- GeSe2 (P-3m1), sheet, 2 layers: PBE+D3(BJ) density of states within about 0.2 eV of the Fermi level 0.255 states/eV per atom
- 3C-carborundum (110) surface (#216), hydrogen-terminated film, 13.9 Å thick: HSE06@PBE calculated smallest direct gap 2.681 eV; vs expt.: bulk SiC (3C, F-43m): smallest direct gap = 6.0 eV (298 K)
- ordered W0.75Mo0.25Si2 (#65), Va_Si⁰ (next to 3 Mo, 5 Si and 2 W), 36-atom cell, μi = μi(pure element): DFT-r2SCAN formation energy 2.75 eV
- ZrSnS4 (#10), two-dimensional structure, 2L: PBE+D3(BJ) ionization energy 6.56 eV
- Mg3MnZn2O6 (#156), Mg_Zn⁰ (site 2 of 2), 36-atom supercell: DFT-PBEsol (remark: not the ground state) density of states within about 0.4 eV of the Fermi level 0.042 states/eV per atom, spin polarisation near the Fermi level 62.39 %, net spin moment of the cell 14.9 μB, largest spin moment on one atom 3.824 μB
- boron monophosphide (BP), (110)-oriented film, roughly 10 angstroms thick: WC electron affinity 5.15 eV
- Ge3SSeTe (#8): DFT-PBEsol (remark: doubtful) hole mass (harmonic mean over directions) 0.085 m_e
- BiSb3S2Te4 (#8), Va_Te⁰ (site 4 of 4), 30-atom cell, μi = μi(pure element): RPBE+D3 (remark: doubtful: it includes the strain energy of another functional's geometry) formation energy 1.36 eV
- rock-salt barium monoselenide (110) surface (#225), film thickness 13.9 Å: DFT-r2SCAN surface energy 0.67 J/m²
- Ti8C5 (#166), F_C (site 3 of 3), 1 out of 10: DFT-PBEsol lattice constant a 6.102 Å, lattice constant c 14.65 Å, mean distance from the doped site to its 6 nearest neighbours 2.241 Å, change in volume per atom 0.390 %
- aluminium nitride (AlN), two-dimensional structure: PBE+D4 electron affinity 2.22 eV
- KSnAs, (10-10)-oriented film, roughly 7 angstroms thick: DFT-r2SCAN electron affinity 2.72 eV
- L12 lanthanum tristannide: DFT-PBEsol (remark: doubtful: the average over energy may be far from the value at the Fermi level itself, and can even change the other way) density of states within about 0.4 eV of the Fermi level 0.588 states/eV per atom
- Hf3Co3Ge2Si (#174): RPBE (remark: doubtful) magnetic moment 0.08 μB per atom
- Ru2PtNi (010) surface (#8), film thickness 4.0 Å: MACE-MPA-0 (machine-learned potential) surface energy 2.42 J/m²
- 2H-MoTe2 (P63/mmc): DFT-HSE06 calculated widest gap near the Fermi level 1.130 eV, calculated gap between filled and empty levels 1.130 eV; vs expt.: band gap = 1.0 eV (2H)
- HgBa2CuO4 (P4/mmm), Ag substituting for Cu, 1 in 4: DFT-PBEsol lattice constant a 3.929 Å, lattice constant c 9.574 Å, mean distance from the doped site to its 4 nearest neighbours 2.068 Å, change in volume per atom 2.436 %
- ZrN (P63/mmc): DFT-PBEsol (remark: doubtful) mean Fermi velocity 4.744 10⁵ m/s
- HfPtSe4 (#164): rev-vdW-DF2 lattice constant a 3.734 Å, lattice constant c 11.57 Å
- Mo (Im-3m), (001) surface, 9.5 Å film: DFT (LDA) (remark: doubtful: it includes the strain energy of another functional's geometry) surface energy 3.65 J/m²; vs expt.: Mo (Im-3m): mean surface energy = 1.96 J/m² (solid-vapor, at the melting point)
- CrCo2 (I4/mmm), (101) surface, 9.5 Å film: DFT-PBEsol (remark: doubtful) mean distance to the nearest neighbour 2.359 Å, distance between the film's outermost nuclei 8.482 Å, shortest distance between two atoms 2.337 Å
- Y2ScNbO7 (#8): MACE-MPA-0 (machine-learned potential) shear modulus (Hill average) 34.73 GPa, Young's modulus (Hill average) 93.59 GPa, Poisson's ratio (Hill average) 0.347, longitudinal speed of sound in a polycrystal 6.135 km/s, transverse speed of sound in a polycrystal 2.967 km/s, elastic Debye temperature 391.0 K
- HfZrTiN3 (#44): SevenNet-0 (machine-learned potential) formation energy -1.76 eV per atom
- Cs2CdS2O6 (#166): DFT-PBEsol (remark: doubtful) hole mass (harmonic mean over directions) 5.287 m_e